Relaxed structures from a DFT study of Co on Dy's site in Dy2O3 (Ia-3)

They can include metastable forms and reference structures, such as a clean host or a free molecule. Learned potentials proposed many of the starting structures, and made any amorphous part.

A periodic cell (CoDy63O96, charge +2, atomic moments summing to 2 μB), relaxed in r2SCAN with forces of up to 0.11 eV/Å left:
160
Lattice="-10.5989 -10.5989 0 -10.5989 0 -10.5989 0 -10.5989 -10.5989" pbc="T T T"
O -11.888 -11.84 -20.401
O -14.837 -14.381 -19.84
O -17.289 -16.955 -19.708
Dy -12.856 -10.634 -18.575
Dy -13.583 -15.881 -18.548
Dy -15.903 -13.248 -18.21
Dy -10.546 -7.956 -18.219
O -17.278 -14.848 -17.388
O -14.505 -11.639 -17.421
O -9.224 -9.567 -17.383
O -16.956 -19.711 -17.291
O -14.848 -17.391 -17.277
O -11.642 -12.099 -17.331
O -19.711 -17.292 -16.955
O -14.41 -14.526 -16.951
O -12.102 -9.232 -17.043
Dy -13.246 -18.211 -15.901
Dy -15.899 -15.901 -15.899
Dy -18.549 -13.583 -15.88
Dy -13.253 -12.915 -15.909
Dy -10.6 -10.605 -15.893
Dy -7.941 -8.294 -15.879
O -12.105 -14.539 -14.854
O -9.118 -11.969 -14.86
O -14.396 -9.232 -14.859
O -14.381 -19.842 -14.837
O -17.39 -17.279 -14.847
O -11.635 -17.424 -14.502
O -16.952 -14.411 -14.523
O -14.856 -12.104 -14.537
O -9.563 -9.109 -14.532
O -11.644 -6.799 -14.535
O -14.524 -16.953 -14.409
O -9.231 -14.858 -14.397
O -19.841 -14.838 -14.38
O -11.977 -11.649 -14.426
O -6.663 -9.554 -14.398
Dy -15.879 -18.55 -13.581
Dy -10.604 -13.253 -13.592
Dy -12.913 -15.913 -13.25
Dy -13.592 -10.604 -13.253
Dy -12.905 -5.317 -13.256
Dy -18.211 -15.903 -13.248
Dy -2.983 -10.655 -13.241
Dy -8.295 -10.6 -13.246
Dy -10.625 -18.576 -12.854
Dy -15.909 -13.251 -12.914
Dy -5.319 -13.257 -12.903
Dy -10.598 -7.951 -12.903
O -9.231 -17.042 -12.103
O -14.538 -14.856 -12.105
O -17.333 -11.642 -12.1
O -6.667 -11.633 -12.089
O -11.974 -9.555 -12.099
O -9.229 -6.338 -12.08
O -11.648 -14.428 -11.976
O -9.556 -12.098 -11.974
O -14.86 -9.118 -11.969
O -4.148 -9.095 -11.964
O -6.338 -6.8 -11.966
O -11.635 -3.82 -11.975
O -11.823 -20.424 -11.871
O -20.404 -11.882 -11.839
O -12.096 -17.34 -11.641
O -17.425 -14.502 -11.635
O -6.799 -14.534 -11.644
O -14.427 -11.977 -11.647
O -3.82 -11.975 -11.634
O -9.1 -9.224 -11.643
O -12.089 -6.668 -11.635
Dy -13.24 -2.979 -10.651
Dy -10.603 -15.893 -10.598
Dy -13.252 -13.592 -10.604
Dy -18.578 -12.855 -10.638
Dy -7.951 -12.902 -10.597
Dy -15.893 -10.599 -10.605
Dy -10.599 -10.598 -10.6
Dy -5.304 -10.599 -10.593
Co 0.001 -10.598 -10.597
Dy -13.246 -8.296 -10.601
Dy -2.62 -8.343 -10.561
Dy -7.945 -7.605 -10.594
Dy -10.595 -5.304 -10.6
Dy -5.3 -5.299 -10.599
Dy -7.956 -18.218 -10.545
O -9.108 -14.53 -9.563
O -12.098 -11.974 -9.555
O -17.378 -9.222 -9.563
O -6.771 -9.221 -9.55
O -14.397 -6.664 -9.553
O -3.774 -6.696 -9.564
O -9.102 -3.857 -9.556
O -0.79 -9.318 -9.36
O -9.376 -0.771 -9.327
O -9.563 -17.378 -9.222
O -14.859 -14.397 -9.232
O -17.05 -12.103 -9.233
O -6.338 -12.08 -9.229
O -11.642 -9.099 -9.224
O -9.55 -6.769 -9.222
O -11.969 -14.86 -9.117
O -9.224 -11.642 -9.1
O -14.53 -9.565 -9.109
O -3.864 -9.555 -9.098
O -6.66 -6.341 -9.093
O -11.966 -4.156 -9.094
Dy -10.6 -13.246 -8.295
Dy -15.879 -7.941 -8.294
Dy -5.288 -7.946 -8.284
Dy -10.573 -2.623 -8.343
Dy -12.902 -10.597 -7.952
Dy -18.214 -10.542 -7.956
Dy -2.987 -5.295 -7.95
Dy -8.293 -15.88 -7.941
Dy -7.606 -10.593 -7.945
Dy -8.285 -5.285 -7.947
Dy -10.593 -7.944 -7.606
Dy -5.319 -2.648 -7.616
O -14.535 -11.645 -6.8
O -9.221 -9.549 -6.772
O -1.357 -6.359 -6.818
O -11.966 -6.339 -6.8
O -6.674 -4.245 -6.788
O -9.553 -14.398 -6.663
O -11.634 -12.089 -6.666
O -6.342 -9.093 -6.661
O -4.246 -6.787 -6.675
O -9.563 -3.774 -6.695
O -3.808 -3.919 -6.351
O -6.817 -1.356 -6.36
O -6.802 -11.966 -6.339
O -12.08 -9.229 -6.338
O -9.092 -6.659 -6.343
Dy -13.256 -12.904 -5.319
Dy -10.598 -10.594 -5.305
Dy -5.301 -10.599 -5.299
Dy -7.945 -8.283 -5.288
Dy -2.649 -7.615 -5.318
Dy -10.598 -5.3 -5.298
Dy -5.298 -5.298 -5.298
Dy 0 -5.298 -5.299
Dy -7.951 -2.987 -5.296
Dy -5.298 0 -5.299
O -9.095 -11.965 -4.155
O -6.788 -6.672 -4.246
O -1.488 -3.906 -4.242
O -9.556 -9.099 -3.866
O -6.35 -3.807 -3.921
O -4.241 -1.487 -3.907
O -11.974 -11.631 -3.815
O -6.694 -9.559 -3.776
O -3.92 -6.35 -3.81
Dy -10.651 -13.241 -2.978
Dy -5.295 -7.95 -2.988
Dy -8.342 -10.565 -2.623
Dy -7.614 -5.317 -2.649
O -3.909 -4.243 -1.489
O -6.359 -6.816 -1.357
O -9.311 -9.359 -0.792
Dy -5.298 -5.299 0

A periodic cell (CoDy63O96, charge -2, atomic moments summing to 2 μB), relaxed in r2SCAN:
160
Lattice="-10.5989 -10.5989 0 -10.5989 0 -10.5989 0 -10.5989 -10.5989" pbc="T T T"
O -12.282 -12.116 -19.965
O -14.872 -14.422 -19.821
O -17.26 -16.934 -19.681
Dy -12.873 -10.574 -18.597
Dy -13.593 -15.904 -18.55
Dy -15.872 -13.234 -18.202
Dy -10.613 -7.957 -18.217
O -17.254 -14.839 -17.381
O -14.52 -11.626 -17.374
O -9.214 -9.539 -17.382
O -16.944 -19.692 -17.272
O -14.847 -17.39 -17.253
O -11.611 -12.09 -17.223
O -19.682 -17.242 -16.918
O -14.385 -14.519 -16.938
O -12.065 -9.216 -16.874
Dy -13.243 -18.207 -15.874
Dy -15.886 -15.889 -15.888
Dy -10.603 -15.892 -15.9
Dy -18.546 -13.58 -15.888
Dy -13.234 -12.883 -15.903
Dy -15.889 -10.592 -15.898
Dy -10.587 -10.592 -15.904
Dy -7.949 -8.284 -15.902
Dy -10.596 -5.291 -15.888
O -14.427 -19.828 -14.876
O -17.387 -17.259 -14.851
O -12.091 -14.514 -14.848
O -9.087 -11.975 -14.837
O -14.404 -9.219 -14.844
O -11.638 -17.372 -14.526
O -16.936 -14.394 -14.52
O -14.845 -12.087 -14.519
O -9.539 -9.095 -14.514
O -11.641 -6.791 -14.519
O -14.52 -16.941 -14.386
O -9.228 -14.853 -14.405
O -19.825 -14.841 -14.39
O -11.961 -11.635 -14.383
O -6.678 -9.556 -14.408
Dy -15.9 -18.558 -13.589
Dy -10.596 -13.245 -13.589
Dy -18.203 -15.887 -13.243
Dy -12.891 -15.896 -13.236
Dy -13.585 -10.596 -13.248
Dy -8.287 -10.599 -13.245
Dy -2.995 -10.586 -13.244
Dy -12.913 -5.296 -13.246
Dy -10.613 -18.569 -12.897
Dy -5.303 -13.255 -12.917
Dy -15.887 -13.244 -12.9
Dy -10.596 -7.95 -12.908
O -12.116 -19.961 -12.294
O -9.217 -16.909 -12.064
O -14.514 -14.85 -12.088
O -6.684 -11.661 -12.099
O -17.221 -11.635 -12.11
O -11.966 -9.555 -12.089
O -9.222 -6.355 -12.105
O -11.634 -14.383 -11.961
O -20.047 -12.162 -12.008
O -9.556 -12.092 -11.963
O -14.84 -9.093 -11.972
O -4.333 -9.134 -11.977
O -6.349 -6.791 -11.975
O -11.653 -3.814 -11.974
O -3.822 -11.993 -11.663
O -12.098 -6.681 -11.653
O -12.088 -17.22 -11.617
O -17.377 -14.527 -11.644
O -6.806 -14.531 -11.644
O -14.379 -11.967 -11.639
O -9.103 -9.229 -11.638
Dy -7.971 -18.216 -10.578
Dy -10.592 -15.901 -10.586
Dy -13.243 -13.591 -10.593
Dy -18.556 -12.912 -10.586
Dy -7.948 -12.909 -10.594
Dy -15.895 -10.594 -10.601
Dy -10.596 -10.598 -10.595
Dy -5.29 -10.612 -10.602
Dy -13.243 -8.291 -10.596
Dy -2.597 -8.327 -10.626
Dy -7.945 -7.609 -10.599
Dy -10.602 -5.299 -10.605
Dy -5.29 -5.31 -10.601
Dy -13.251 -2.985 -10.584
Co -20.283 -10.582 -10.515
O -17.332 -9.194 -9.557
O -6.81 -9.234 -9.555
O -14.402 -6.678 -9.554
O -3.813 -6.678 -9.567
O -9.109 -3.955 -9.569
O -9.097 -14.511 -9.534
O -12.091 -11.968 -9.549
O -9.537 -17.363 -9.201
O -14.854 -14.405 -9.227
O -16.918 -12.075 -9.229
O -6.356 -12.108 -9.217
O -11.637 -9.104 -9.222
O -9.554 -6.811 -9.229
O -11.972 -14.842 -9.088
O -9.228 -11.639 -9.099
O -14.506 -9.552 -9.099
O -3.961 -9.581 -9.113
O -1.182 -8.953 -9.122
O -6.675 -6.347 -9.107
O -11.978 -4.335 -9.123
O -9.22 -1.144 -9.013
Dy -10.596 -13.246 -8.282
Dy -5.287 -7.963 -8.311
Dy -15.888 -7.949 -8.286
Dy -10.66 -2.633 -8.313
Dy -18.233 -10.576 -7.996
Dy -8.305 -5.297 -7.957
Dy -2.992 -5.321 -7.959
Dy -8.281 -15.89 -7.935
Dy -12.904 -10.599 -7.943
Dy -7.604 -10.599 -7.945
Dy -10.599 -7.949 -7.6
Dy -5.306 -2.645 -7.614
O -14.528 -11.647 -6.804
O -9.232 -9.56 -6.798
O -11.975 -6.351 -6.787
O -1.372 -6.325 -6.778
O -6.677 -4.257 -6.807
O -9.548 -14.389 -6.661
O -11.649 -12.095 -6.672
O -6.345 -9.103 -6.675
O -4.256 -6.807 -6.678
O -9.563 -3.815 -6.677
O -3.81 -3.938 -6.353
O -6.811 -1.369 -6.366
O -6.788 -11.968 -6.338
O -12.1 -9.224 -6.342
O -9.106 -6.677 -6.343
Dy -13.253 -12.914 -5.297
Dy -10.608 -10.599 -5.28
Dy -7.954 -8.302 -5.293
Dy -2.64 -7.607 -5.299
Dy -5.307 -5.307 -5.309
Dy -7.961 -2.99 -5.319
Dy -5.315 -0.005 -5.311
O -9.114 -11.966 -4.278
O -6.802 -6.676 -4.255
O -1.506 -3.932 -4.252
O -4.282 -1.52 -3.958
O -9.558 -9.105 -3.943
O -6.357 -3.812 -3.941
O -11.985 -11.659 -3.812
O -6.672 -9.554 -3.805
O -3.936 -6.345 -3.809
Dy -10.596 -13.223 -2.955
Dy -5.309 -7.952 -2.988
Dy -8.301 -10.617 -2.62
Dy -7.616 -5.306 -2.644
O -3.955 -4.279 -1.516
O -6.352 -6.802 -1.367
O -9.06 -9.169 -1.114
Dy -5.307 -5.305 -0.001

A periodic cell (CoDy63O96, charge -3, atomic moments summing to 1.2 μB), relaxed in r2SCAN:
160
Lattice="-10.5989 -10.5989 0 -10.5989 0 -10.5989 0 -10.5989 -10.5989" pbc="T T T"
O -12.335 -12.129 -19.928
O -14.875 -14.422 -19.819
O -17.252 -16.923 -19.66
Dy -12.898 -10.561 -18.586
Dy -13.581 -15.886 -18.544
Dy -10.534 -8.032 -18.283
Dy -15.866 -13.228 -18.199
O -17.243 -14.83 -17.373
O -14.525 -11.62 -17.359
O -16.928 -19.661 -17.266
O -9.183 -9.57 -17.285
O -14.822 -17.365 -17.236
O -11.608 -12.087 -17.208
O -19.665 -17.254 -16.929
O -14.379 -14.506 -16.932
O -12.044 -9.229 -16.869
Dy -13.234 -18.197 -15.861
Dy -15.88 -15.879 -15.881
Dy -10.593 -15.884 -15.89
Dy -18.547 -13.585 -15.893
Dy -13.227 -12.876 -15.896
Dy -15.894 -10.592 -15.884
Dy -10.579 -10.591 -15.886
Dy -5.324 -10.6 -15.918
Dy -7.945 -8.279 -15.886
O -14.429 -19.818 -14.877
O -14.401 -9.221 -14.851
O -17.378 -17.242 -14.837
O -12.087 -14.511 -14.842
O -9.079 -11.977 -14.813
O -11.625 -17.367 -14.513
O -16.931 -14.379 -14.515
O -14.839 -12.082 -14.513
O -9.533 -9.09 -14.484
O -11.639 -6.801 -14.523
O -14.513 -16.931 -14.376
O -19.822 -14.87 -14.423
O -9.224 -14.856 -14.392
O -11.957 -11.641 -14.365
O -6.673 -9.55 -14.398
Dy -15.9 -18.547 -13.587
Dy -10.589 -13.243 -13.58
Dy -12.917 -5.302 -13.257
Dy -18.2 -15.863 -13.236
Dy -12.885 -15.889 -13.226
Dy -13.576 -10.587 -13.246
Dy -8.283 -10.593 -13.237
Dy -3.004 -10.584 -13.25
Dy -10.604 -18.577 -12.881
Dy -5.308 -13.261 -12.918
Dy -15.881 -13.234 -12.891
Dy -10.589 -7.939 -12.901
O -12.152 -19.927 -12.317
O -14.509 -14.848 -12.079
O -19.954 -12.317 -12.129
O -6.684 -11.664 -12.098
O -17.185 -11.614 -12.118
O -11.952 -9.547 -12.085
O -9.215 -6.341 -12.101
O -9.219 -16.918 -12.046
O -11.636 -14.368 -11.959
O -9.553 -12.086 -11.953
O -14.81 -9.082 -11.975
O -4.358 -9.138 -11.979
O -6.348 -6.778 -11.969
O -11.669 -3.811 -11.991
O -3.827 -11.992 -11.666
O -12.089 -6.669 -11.653
O -12.09 -17.205 -11.605
O -17.367 -14.511 -11.634
O -6.808 -14.532 -11.637
O -14.353 -11.964 -11.644
O -9.096 -9.219 -11.626
Dy -15.896 -15.887 -10.591
Dy -10.587 -15.886 -10.584
Dy -13.241 -13.585 -10.586
Dy -18.568 -12.872 -10.589
Dy -7.946 -12.904 -10.59
Dy -15.871 -10.585 -10.595
Dy -10.588 -10.591 -10.589
Dy -5.298 -10.612 -10.6
Dy -13.226 -8.281 -10.593
Dy -2.625 -8.306 -10.634
Dy -7.946 -7.593 -10.593
Dy -15.913 -5.319 -10.598
Dy -10.595 -5.271 -10.613
Dy -13.26 -2.986 -10.587
Dy -8.001 -18.256 -10.497
Co -20.004 -10.272 -10.217
O -6.823 -9.228 -9.551
O -17.194 -9.141 -9.576
O -3.832 -6.668 -9.566
O -9.109 -3.935 -9.559
O -9.095 -14.486 -9.531
O -12.084 -11.959 -9.545
O -14.381 -6.663 -9.549
O -9.557 -17.282 -9.186
O -14.854 -14.395 -9.222
O -6.357 -12.105 -9.211
O -16.9 -12.044 -9.22
O -11.615 -9.095 -9.219
O -9.56 -6.792 -9.229
O -11.973 -14.826 -9.083
O -9.225 -11.629 -9.092
O -3.996 -9.582 -9.106
O -14.46 -9.537 -9.093
O -1.282 -8.909 -9.095
O -6.684 -6.336 -9.101
O -11.972 -4.327 -9.129
O -9.229 -1.126 -9.011
Dy -10.595 -13.239 -8.278
Dy -5.3 -7.955 -8.306
Dy -15.852 -7.932 -8.278
Dy -10.662 -2.605 -8.313
Dy -18.236 -10.486 -8.039
Dy -8.312 -5.279 -7.954
Dy -2.982 -5.327 -7.958
Dy -8.279 -15.88 -7.933
Dy -12.892 -10.591 -7.938
Dy -7.605 -10.594 -7.936
Dy -10.592 -7.936 -7.596
Dy -5.32 -2.625 -7.613
O -14.524 -11.639 -6.805
O -9.233 -9.553 -6.793
O -11.965 -6.339 -6.779
O -1.36 -6.348 -6.802
O -6.68 -4.252 -6.804
O -9.549 -14.392 -6.666
O -11.649 -12.094 -6.667
O -6.349 -9.1 -6.667
O -4.253 -6.809 -6.68
O -9.567 -3.803 -6.67
O -3.816 -3.939 -6.356
O -6.786 -11.967 -6.339
O -12.099 -9.21 -6.341
O -9.1 -6.67 -6.337
O -6.806 -1.365 -6.348
Dy -13.261 -12.917 -5.303
Dy -10.614 -10.594 -5.273
Dy -7.956 -8.306 -5.279
Dy -2.621 -7.617 -5.319
Dy -5.308 -5.311 -5.309
Dy 0 -5.322 -5.322
Dy -7.955 -2.979 -5.315
O -9.126 -11.968 -4.325
O -1.521 -3.959 -4.284
O -6.804 -6.681 -4.249
O -4.29 -1.521 -3.962
O -9.563 -9.11 -3.932
O -6.356 -3.822 -3.936
O -11.996 -11.663 -3.815
O -6.677 -9.56 -3.8
O -3.936 -6.353 -3.816
Dy -10.596 -13.255 -2.997
Dy -5.311 -7.955 -2.98
Dy -8.308 -10.657 -2.608
Dy -7.617 -5.325 -2.624
O -3.962 -4.285 -1.52
O -6.345 -6.809 -1.36
O -9.038 -9.193 -1.126

A periodic cell (CoDy63O96, charge -1, atomic moments summing to 2.9 μB), relaxed in r2SCAN with forces of up to 0.16 eV/Å left:
160
Lattice="-10.5989 -10.5989 0 -10.5989 0 -10.5989 0 -10.5989 -10.5989" pbc="T T T"
Co -10.57 -10.6 -21.157
O -12.043 -11.932 -20.216
O -14.84 -14.389 -19.834
O -17.266 -16.943 -19.695
Dy -13.579 -15.883 -18.553
Dy -12.852 -10.594 -18.605
Dy -15.887 -13.237 -18.21
Dy -10.598 -7.969 -18.226
O -17.263 -14.846 -17.392
O -14.512 -11.638 -17.402
O -9.22 -9.549 -17.381
O -16.941 -19.694 -17.27
O -14.845 -17.385 -17.268
O -11.628 -12.088 -17.289
O -19.688 -17.261 -16.938
O -14.396 -14.521 -16.946
O -12.087 -9.23 -16.938
Dy -13.242 -18.206 -15.89
Dy -15.893 -15.892 -15.897
Dy -10.598 -15.898 -15.895
Dy -18.551 -13.585 -15.894
Dy -13.242 -12.895 -15.915
Dy -15.898 -10.599 -15.896
Dy -10.596 -10.593 -15.904
Dy -7.946 -8.286 -15.898
O -12.095 -14.526 -14.854
O -14.393 -19.831 -14.848
O -17.386 -17.265 -14.849
O -9.103 -11.972 -14.849
O -14.404 -9.229 -14.85
O -11.637 -17.407 -14.513
O -16.942 -14.396 -14.525
O -14.848 -12.097 -14.528
O -9.551 -9.101 -14.522
O -11.644 -6.801 -14.527
O -14.521 -16.944 -14.4
O -19.827 -14.852 -14.402
O -9.229 -14.855 -14.398
O -11.969 -11.641 -14.409
O -6.668 -9.553 -14.4
Dy -15.889 -18.552 -13.586
Dy -10.602 -13.249 -13.593
Dy -12.912 -5.3 -13.251
Dy -18.204 -15.888 -13.245
Dy -12.895 -15.912 -13.245
Dy -13.59 -10.601 -13.25
Dy -8.292 -10.597 -13.25
Dy -2.966 -10.604 -13.222
Dy -5.302 -13.252 -12.91
Dy -15.902 -13.245 -12.9
Dy -10.597 -7.944 -12.904
Dy -10.616 -18.616 -12.849
O -11.972 -20.189 -12.064
O -9.227 -16.969 -12.085
O -14.522 -14.856 -12.097
O -17.263 -11.627 -12.094
O -6.679 -11.648 -12.097
O -11.969 -9.554 -12.094
O -9.226 -6.339 -12.091
O -11.638 -14.409 -11.971
O -20.127 -12.138 -12.005
O -9.558 -12.093 -11.971
O -14.846 -9.104 -11.969
O -4.257 -9.114 -11.973
O -6.345 -6.795 -11.97
O -11.652 -3.817 -11.98
O -12.096 -17.28 -11.631
O -17.393 -14.517 -11.643
O -6.802 -14.533 -11.643
O -14.397 -11.973 -11.642
O -3.821 -11.975 -11.649
O -9.101 -9.223 -11.64
O -12.091 -6.673 -11.641
Dy -7.978 -18.241 -10.589
Dy -10.595 -15.912 -10.599
Dy -13.246 -13.596 -10.601
Dy -18.587 -12.866 -10.617
Dy -7.95 -12.906 -10.599
Dy -15.897 -10.602 -10.592
Dy -10.597 -10.597 -10.597
Dy -5.299 -10.595 -10.606
Dy -13.246 -8.29 -10.597
Dy -2.6 -8.342 -10.586
Dy -7.949 -7.6 -10.595
Dy -10.601 -5.286 -10.599
Dy -5.296 -5.302 -10.6
Dy -13.219 -2.955 -10.61
O -9.104 -14.523 -9.554
O -12.095 -11.972 -9.556
O -6.798 -9.224 -9.553
O -14.394 -6.663 -9.553
O -3.802 -6.683 -9.554
O -9.101 -3.911 -9.56
O -17.374 -9.221 -9.55
O -9.544 -17.381 -9.217
O -14.853 -14.402 -9.229
O -16.949 -12.083 -9.223
O -6.35 -12.094 -9.227
O -11.637 -9.102 -9.224
O -1.044 -9.087 -9.207
O -9.558 -6.787 -9.225
O -9.252 -0.973 -9.165
O -11.971 -14.855 -9.104
O -9.227 -11.641 -9.101
O -3.928 -9.571 -9.105
O -14.517 -9.549 -9.1
O -6.673 -6.342 -9.101
O -11.966 -4.228 -9.109
Dy -10.599 -13.252 -8.292
Dy -5.291 -7.954 -8.298
Dy -15.893 -7.945 -8.288
Dy -10.584 -2.586 -8.348
Dy -18.231 -10.589 -7.978
Dy -2.992 -5.311 -7.954
Dy -8.286 -15.897 -7.948
Dy -12.904 -10.599 -7.946
Dy -7.606 -10.596 -7.945
Dy -8.3 -5.286 -7.95
Dy -10.595 -7.946 -7.602
Dy -5.31 -2.647 -7.613
O -14.53 -11.646 -6.801
O -9.228 -9.555 -6.788
O -11.967 -6.341 -6.796
O -1.37 -6.35 -6.799
O -6.676 -4.255 -6.795
O -9.554 -14.398 -6.67
O -11.647 -12.096 -6.675
O -6.347 -9.101 -6.667
O -4.256 -6.802 -6.672
O -9.559 -3.79 -6.683
O -3.812 -3.932 -6.35
O -6.808 -1.367 -6.354
O -6.792 -11.97 -6.346
O -12.094 -9.224 -6.346
O -9.101 -6.671 -6.34
Dy -13.253 -12.913 -5.299
Dy -10.601 -10.605 -5.291
Dy -7.955 -8.305 -5.279
Dy -2.647 -7.614 -5.305
Dy -5.303 -5.305 -5.299
Dy 0 -5.301 -5.301
Dy -7.955 -2.991 -5.305
Dy -5.3 -0.001 -5.301
O -9.111 -11.969 -4.265
O -6.801 -6.678 -4.25
O -1.511 -3.941 -4.264
O -9.567 -9.112 -3.905
O -6.352 -3.813 -3.927
O -4.262 -1.507 -3.934
O -11.979 -11.652 -3.816
O -6.685 -9.562 -3.793
O -3.933 -6.353 -3.805
Dy -10.599 -13.233 -2.975
Dy -5.31 -7.96 -2.986
Dy -8.348 -10.608 -2.589
Dy -7.616 -5.315 -2.642
O -3.931 -4.254 -1.502
O -6.354 -6.808 -1.363
O -9.159 -9.274 -0.971
Dy -5.298 -5.298 0

A periodic cell (CoDy63O96, charge +1, atomic moments summing to 1 μB), relaxed in r2SCAN:
160
Lattice="-10.5989 -10.5989 0 -10.5989 0 -10.5989 0 -10.5989 -10.5989" pbc="T T T"
O -11.905 -11.853 -20.371
O -14.838 -14.38 -19.839
O -17.285 -16.954 -19.705
Dy -13.579 -15.879 -18.553
Dy -12.84 -10.628 -18.598
Dy -15.898 -13.245 -18.209
Dy -10.559 -7.969 -18.231
O -17.277 -14.848 -17.388
O -14.506 -11.64 -17.421
O -9.223 -9.559 -17.377
O -16.953 -19.706 -17.285
O -14.848 -17.388 -17.277
O -11.64 -12.098 -17.324
O -19.706 -17.285 -16.953
O -14.406 -14.526 -16.952
O -12.098 -9.233 -17.026
Dy -13.245 -18.208 -15.898
Dy -15.897 -15.897 -15.897
Dy -18.553 -13.579 -15.879
Dy -13.251 -12.909 -15.914
Dy -10.602 -10.601 -15.9
Dy -7.945 -8.294 -15.886
O -12.101 -14.535 -14.856
O -9.115 -11.97 -14.858
O -14.396 -9.232 -14.855
O -14.38 -19.839 -14.838
O -17.388 -17.276 -14.848
O -11.64 -17.421 -14.506
O -16.951 -14.406 -14.526
O -14.855 -12.102 -14.535
O -9.563 -9.107 -14.528
O -11.644 -6.8 -14.534
O -14.526 -16.951 -14.407
O -9.232 -14.856 -14.396
O -19.839 -14.838 -14.38
O -11.976 -11.645 -14.424
O -6.664 -9.553 -14.397
Dy -15.879 -18.553 -13.579
Dy -10.607 -13.25 -13.593
Dy -12.909 -15.914 -13.251
Dy -13.593 -10.607 -13.25
Dy -12.904 -5.312 -13.253
Dy -18.208 -15.898 -13.245
Dy -8.295 -10.599 -13.249
Dy -2.967 -10.639 -13.228
Dy -15.914 -13.251 -12.909
Dy -5.312 -13.253 -12.904
Dy -10.598 -7.949 -12.902
Dy -10.629 -18.598 -12.84
O -9.233 -17.027 -12.098
O -14.535 -14.856 -12.102
O -17.324 -11.64 -12.098
O -6.67 -11.635 -12.09
O -11.973 -9.556 -12.097
O -9.228 -6.34 -12.082
O -11.645 -14.424 -11.977
O -9.556 -12.097 -11.973
O -14.858 -9.116 -11.97
O -4.172 -9.1 -11.964
O -6.341 -6.802 -11.966
O -11.639 -3.822 -11.975
O -11.855 -20.37 -11.906
O -20.37 -11.907 -11.854
O -12.098 -17.323 -11.64
O -17.421 -14.506 -11.64
O -6.8 -14.534 -11.643
O -14.424 -11.977 -11.645
O -3.821 -11.975 -11.638
O -9.1 -9.224 -11.642
O -12.09 -6.67 -11.635
Dy -7.97 -18.231 -10.559
Dy -10.601 -15.9 -10.602
Dy -13.25 -13.593 -10.607
Dy -7.949 -12.902 -10.598
Dy -18.598 -12.84 -10.628
Dy -15.9 -10.602 -10.601
Dy -10.598 -10.598 -10.598
Dy -5.298 -10.595 -10.597
Dy -2.6 -8.358 -10.569
Dy -13.248 -8.296 -10.599
Dy -7.947 -7.604 -10.591
Dy -10.597 -5.298 -10.596
Dy -5.299 -5.299 -10.598
Dy -13.228 -2.967 -10.639
O -9.108 -14.528 -9.563
O -12.097 -11.973 -9.556
O -17.376 -9.223 -9.559
O -6.774 -9.221 -9.552
O -14.397 -6.664 -9.554
O -3.777 -6.692 -9.557
O -9.1 -3.874 -9.558
O -0.826 -9.291 -9.344
O -9.343 -0.828 -9.291
O -9.559 -17.376 -9.223
O -14.855 -14.396 -9.232
O -17.026 -12.098 -9.233
O -6.34 -12.082 -9.228
O -11.642 -9.1 -9.224
O -9.553 -6.774 -9.221
O -11.97 -14.858 -9.116
O -9.224 -11.642 -9.1
O -14.528 -9.563 -9.107
O -3.874 -9.558 -9.1
O -6.662 -6.342 -9.095
O -11.964 -4.171 -9.1
Dy -10.569 -2.6 -8.358
Dy -10.599 -13.249 -8.295
Dy -15.886 -7.945 -8.294
Dy -5.284 -7.947 -8.288
Dy -18.231 -10.559 -7.969
Dy -2.989 -5.3 -7.952
Dy -8.294 -15.886 -7.945
Dy -12.902 -10.598 -7.949
Dy -7.605 -10.591 -7.947
Dy -8.288 -5.284 -7.947
Dy -10.591 -7.947 -7.604
Dy -5.318 -2.645 -7.618
O -14.534 -11.644 -6.8
O -9.221 -9.553 -6.774
O -1.358 -6.359 -6.817
O -11.965 -6.341 -6.802
O -6.672 -4.246 -6.791
O -9.554 -14.397 -6.664
O -11.635 -12.09 -6.67
O -6.342 -9.096 -6.662
O -4.246 -6.791 -6.672
O -9.557 -3.777 -6.692
O -6.817 -1.358 -6.36
O -6.801 -11.966 -6.342
O -12.082 -9.228 -6.34
O -9.095 -6.663 -6.342
O -3.81 -3.921 -6.349
Dy -13.253 -12.904 -5.312
Dy -10.596 -10.597 -5.298
Dy -5.299 -10.599 -5.298
Dy -7.947 -8.288 -5.283
Dy -2.645 -7.618 -5.318
Dy -10.598 -5.299 -5.299
Dy -5.301 -5.301 -5.301
Dy 0.001 -5.299 -5.299
Dy -7.952 -2.989 -5.3
Dy -5.299 0.001 -5.299
O -9.1 -11.964 -4.172
O -6.791 -6.672 -4.246
O -1.492 -3.912 -4.245
O -9.558 -9.1 -3.874
O -6.35 -3.81 -3.921
O -4.245 -1.492 -3.912
O -11.975 -11.639 -3.821
O -6.692 -9.558 -3.776
O -3.921 -6.35 -3.81
Dy -10.639 -13.228 -2.967
Dy -5.3 -7.953 -2.989
Dy -8.358 -10.57 -2.6
Dy -7.618 -5.318 -2.644
O -3.912 -4.244 -1.492
O -6.36 -6.817 -1.358
O -9.293 -9.345 -0.825
Dy -5.299 -5.299 0.001
Co 0 0 0
